Calculated properties

[HSE06] AsCa2I (R3m): calculated smallest direct gap = 2.680 eV
[QSGW] MgZnO2 (P-4m2), at 3 GPa: calculated smallest direct gap = 5.652 eV; vs lab value: MgZnO2 (alloy, P63mc): band gap = 4.5 eV (film)
[HSE12s+SOC] CdPb4STe4 (R3m), sheared by +2.4% between the [11-20] and [1-100] axes: calculated smallest direct gap = 0.531 eV, energy relative to the unstrained cell = -1.351 meV/atom, shear stress = 0.025 GPa
[DD-RSH-CAM] Hf2Lu2O5Se2 (I4/mmm): calculated smallest direct gap = 3.740 eV